Simulation summary

1. 2H-TaSe2, -0.8% uniaxial strain along [1-100]: DFT-LDA theoretical bandgap energy 0.00 eV [observed: unstrained TaSe2 (P63/mmc): band gap = 0 eV (a metal, no gap)]
2. In4SiGeS2Te4 (Amm2): PET-OMAD-S (machine-learned potential) highest Gamma-point phonon wavenumber of the calculated cell 245.2 1/cm
3. Cu2NiCa (R3m): DFT (PBEsol) lowest optical-branch frequency at the BZ center (negative for an imaginary mode) 91.55 1/cm
4. Sc2AlN3 (Pmmn): PET-OMAD-S (machine-learned potential) arithmetic mean of the Voigt and Reuss shear moduli 153.3 GPa, Young's modulus (Voigt–Reuss–Hill average) 372.0 GPa, Poisson's ratio (Voigt–Reuss–Hill average) 0.213, isotropic aggregate V_P 9.894 km s⁻¹, transverse elastic wave velocity in the polycrystal 5.972 km s⁻¹, Debye temperature from elastic constants 905.4 K
5. NaCuSe (Cmcm): r2SCAN+D3(BJ)-ATM lowest optical-branch frequency at the BZ center (negative for an imaginary mode) 48.03 1/cm, one-third of the trace of the high-frequency dielectric tensor 5.778, directionally averaged long-wavelength refractive index 2.404
6. ferroelectric TaLiO3 (R3c), +4.5% biaxial strain in the (0001) plane: DFT (PBEsol) (remark: without LO-TO splitting) ω_max(Γ) 894 1/cm
7. IrCdAgH6 (F-43m): RPA@r2SCAN formation energy 0.07 eV atom⁻¹
8. Zr3SnSTe7 (P3m1), -1.2% biaxial strain in the (0001) plane: HSE06 hybrid DFT near-Fermi-level density of states (DOS, window half-width ≈ 0.4 eV) 0.189 states/eV per atom
9. zircon-type VScO4: r2SCAN meta-GGA static dielectric constant κ 17.6
10. Hf4CO3 (P4/mmm): DFT (PBEsol) formation energy -1.94 eV atom⁻¹
11. ordered Sr0.25Ca0.75Ge (Cm), +1% uniaxial strain along [100]: DFT (PBEsol) volume 25.2 Å³/atom
12. PbTe (P63/mmc), +2.4% biaxial strain in the (11-20) plane, other dimensions held: LC-ωPBE+SOC theoretical smallest direct gap 3.352 eV, strain energy E_s 13.05 meV/atom, mean in-plane stress (negative in compression) 2.441 GPa [observed: unstrained PbTe (rocksalt, Fm-3m): smallest direct gap = 0.32 eV (300 K, direct)]
13. coesite (SiO2): r2SCAN meta-GGA volume 11.5 Å³/atom [observed: volume = 11.45 Å³/atom (diffraction)]
14. InZrSc2 (P4/mmm), -1% biaxial strain in the (001) plane: DFT-LDA near-Fermi-level density of states (DOS, window half-width ≈ 0.2 eV) 0.987 states/eV per atom, average Fermi velocity 2.625 10⁵ m/s, strain energy E_s 1.033 meV/atom, mean in-plane stress (negative in compression) -0.664 GPa
15. KCrO2 (Cmcm): PBEsol+SOC largest atomic spin magnetic moment 2.701 μ_B, magnitude of the largest atomic orbital magnetic moment 0.028 μ_B
16. Mg4Rb2KCsP4 (I4mm): r2SCAN meta-GGA directionally averaged hole effective mass (harmonic mean) 0.799 m_0